Crystal  Space group  Case  Theory  Computed band gap [eV]  experimental value
ferroselite (FeSe₂)  -  -  GW (G0W0@PBE)  0.6  band gap = 0.9 eV
As₂In₃P₄Sb₃  Cm, monoclinic  -  PBE+D3(BJ)  0.0  -
Ga₃InSe₄  P3m1, trigonal  -  GW (G0W0@PBE)  1.5  -
CCa₄I₂S  C2/m, monoclinic  -  HSE06@PBE  1.8  -
tetragonal PdO  P42/mmc  -  hybrid DFT (HSE06)  0.9  optical gap = 0.8 eV (298 K, Kramers-Kronig analysis)
Bi₂GeSb₂Te₇  P3m1, trigonal  biaxially strained by +1% in the (0001) plane  DFT (LDA)  0.2  -
AlAsFeMn  P2₁, monoclinic  -  WC  0.0  -
HfO₅W  Pmn2₁, orthorhombic  biaxially strained by +1% in the (010) plane, cell otherwise fixed  PBE0@PBE  3.0  -
Co₂CuNi₃  C2/m, monoclinic  -  DFT (PBEsol)  0.0  -
GeSi₄  R3m, rhombohedral  ε_[112̄0] = -0.75%, uniaxial  GFN1-xTB (tight binding)  0.2  Si0.8Ge0.2 (alloy, amorphous): optical gap = 1.62 eV (film, hydrogenated (a-Si1-xGex:H), glow discharge)
MoCrSe6  Pm  at 4.5 GPa  DFT (r2SCAN)  0.0  -
chalcopyrite AlLiTe₂  -  lattice parameters set to LiGaTe₂ values  HSE06@PBE  3.0  -
Ag₂MgS₄Si  Pmn2₁, orthorhombic  -  PBE0  3.5  -
Al₁₂As₈PSb₃  Cm, monoclinic  biaxially strained by +0.5% in the (001) plane  DFT (PBE)  1.2  -
InN₄ScY₂  P2/m, monoclinic  -  HSE03  1.6  -
Si₄Ta₅TiZr₂  Cmm2, orthorhombic  ε = -3% along [010], all other strain components zero  rSCAN  0.0  -
F₆Rb₂Ti  P3̄m1, trigonal  -  DFT (PBEsol)  5.0  -
B1 OSr  -  under an applied pressure of 20 GPa  DFT (PBEsol)  3.0  OSr (Fm-3m) at ambient pressure: band gap = 5.77 eV
O₄VW  Cmmm, orthorhombic  spin polarization neglected  DFT (PBE)  0.0  -
LaLuO3  P3m1  +1.6% biaxial strain in the (0001) plane, other dimensions held  DFT (PBE)  4.1  LaLuO3 (Pnma): optical gap = 5.6 eV (at an unstated temperature, on a single crystal)
NaO₃P  R3̄c, rhombohedral  biaxially strained by +3% in the (0001) plane, cell otherwise fixed  RPBE  3.7  -
HfZrCrN3  I4mm  -  DFT (r2SCAN)  0.0  -
GaN  P6₃/mmc, hexagonal  -  DFT (LDA)  1.3  GaN (hexagonal): band gap = 3.4 eV (298 K, direct, approximate)
AlIn₃N₇Sc₃  Cm, monoclinic  biaxially strained by +3% in the (001) plane  DFT (PBE)  1.2  -